PBE predicts that orthorhombic Sr-Ti-Pt-Ga compound SrTiPt<sub>2</sub>Ga<sub>2</sub> (Imm2, no. 44) (at 0.5 GPa) has an electronic DOS in a window of about ±0.2 eV centered on the Fermi energy of 0.695 states/eV per atom.
PBEsol gives trigonal CuInO<sub>2</sub> (copper indium oxide) (P3m1, no. 156) (+3% uniaxial strain along [0001]) a length of lattice vector a of 3.408 angstrom, a unit-cell parameter c of 5.502 angstrom, a calculated density of 6.312 g/cm3, a nearest-neighbor distance averaged over all atoms of 2.058 angstrom, a shortest center-to-vertex distance in the O coordination polyhedron of 2.000 angstrom and a longest O bond length in the first coordination shell of 2.237 angstrom.
r²SCAN predicts that NbW2Mo3 (C2/m) (-1.6% biaxial strain in the (010) plane) has an electronic DOS in a window of about ±0.2 eV centered on the Fermi energy of 0.436 states/eV per atom, a total energy per atom referenced to zero strain of 12.74 meV per atom and an average in-plane stress (σ<sub>xx</sub> + σ<sub>yy</sub>)/2 (tensile > 0) of -8.093 GPa.
PBE gives tetragonal BaCu<sub>2</sub>O<sub>2</sub> (barium copper oxide) (I4<sub>1</sub>/amd, no. 141) an E<sub>form</sub> of -1.34 eV atom⁻¹.
HSE06@PBE gives orthorhombic GeS (germanium(II) sulfide) (Cmcm, no. 63) a calculated direct gap E<sub>g</sub>,dir of 1.432 eV. In experiments on GeS (Pnma), the smallest direct gap is 1.59 eV (single crystal, 295 K, photoreflectance).
PBE predicts that rhombohedral Cd<sub>6</sub>HgTe<sub>7</sub> (cadmium mercury telluride) (R3m, no. 160) (+1.5% uniaxial strain along [0001]) has an average strain perpendicular to the loading direction of -0.410 %.
rev-vdW-DF2 predicts that rhombohedral Al<sub>4</sub>C<sub>2</sub>Ge (R3m, no. 160) has an electronic DOS in a window of about ±0.2 eV centered on the Fermi energy of 0.259 states/eV per atom.
r²SCAN gives tetragonal Zr<sub>2</sub>CN (P4/mmm, no. 123) an electronic DOS in a window of about ±0.2 eV centered on the Fermi energy of 0.237 states/eV per atom and an average Fermi velocity of 8.529 10⁵ m/s.
r²SCAN gives hexagonal Lu<sub>3</sub>Sc<sub>5</sub>Se (lutetium scandium selenide) (P-62m, no. 189) an atomic volume of 24.7 A^3/atom.
PBE gives orthorhombic ScCdInO<sub>4</sub> (scandium cadmium indium oxide) (Imma, no. 74) an atomic volume of 14.0 A^3/atom.
PBE predicts that orthorhombic TaMoN<sub>2</sub> (tantalum molybdenum nitride) (Pmm2, no. 25) has a calculated density of 11.96 g/cm3, a nearest-neighbor distance averaged over all atoms of 2.204 angstrom, a length of lattice vector a of 2.874 angstrom, a unit-cell parameter b of 2.916 angstrom, a unit-cell parameter c of 5.051 angstrom and an average nearest-neighbor distance at the 6-coordinate Mo site of 2.222 angstrom.
PBE predicts that hexagonal CsYMn<sub>2</sub>O<sub>6</sub> (cesium yttrium manganese oxide) (P-6m2, no. 187) has an E<sub>form</sub> of -1.80 eV atom⁻¹.